Simulation summary

crystal & space group & measured & method & result \\
\hline
Mg5Zn3O8 & P4/mmm, no. 123 & - & DFT (r2SCAN) & magnetization M 0.0 μB/atom \\
WRe4C3 & P-6m2, no. 187 & - & DFT (PBEsol) & density ρ 18.01 g cm⁻³; decomposition energy ΔE_d (compound minus competing phases) 13 meV atom⁻¹; N(E_F) 0.22 per eV per atom \\
Al3PSe3 & Cmc21, no. 36 & - & DFT (r2SCAN) & density ρ 3.51 g cm⁻³; decomposition energy ΔE_d (compound minus competing phases) 19 meV atom⁻¹; crystal binding energy relative to isolated atoms 4.02 eV atom⁻¹ \\
K3NaCu4Se4 & Pmm2, no. 25 & - & the study of doping limits (r2SCAN, against HSE06's band edges) & n-type pinning energy below the CBM 1.47 eV \\
LuAcS3 & Pnma, no. 62 & - & r2SCAN+rVV10 & B_0 76 GPa \\
SrPdC4 & P6/mmm, no. 191 & - & DFT (r2SCAN) & formation energy per atom -0.2 eV atom⁻¹ \\
Ag2MoO4 & Fddd, no. 70 & Ag2MoO4 (Fd-3m): optical gap 3.38 eV (the highest of five samples, the lowest being 3.30 eV, at an unstated temperature, by diffuse reflectance, on a powder) & DD-r2SCANH with spin-orbit coupling & calculated band gap E_g 3.7 eV \\
Ge2Si13 & P21/m, no. 11 & - & hybrid DFT (HSE06) & calculated band gap E_g 1.2 eV \\
Ca5Pb2O8(110) surface & Immm, no. 71 & - & DFT (r2SCAN) & E_surf 0.6 J m⁻² \\
LiMg2Cd2AlTe6 & C222, no. 21 & - & r2SCAN with spin-orbit coupling & energy separation between the valence-band maximum and the split-off band in r2SCAN 0.833 eV; VBM spin splitting (r2SCAN) 0.000 meV; coefficient of the k-linear term in the valence-band-edge spin splitting calculated with r2SCAN 0.03 eV Å; Rashba contribution to the spin texture at the valence band edge (r2SCAN) 0.00 %; spin splitting at the bottom of the conduction band with the r2SCAN meta-GGA 0.000 meV \\
Ba5Sc2Hf2O11F2 & I4/mmm, no. 139 & - & DFT (r2SCAN) & magnetization M 0.0 μB/atom \\
Li2Zr3Sn3N & P63/mcm, no. 193 & - & DFT (PBEsol) & formation energy per atom -0.8 eV atom⁻¹ \\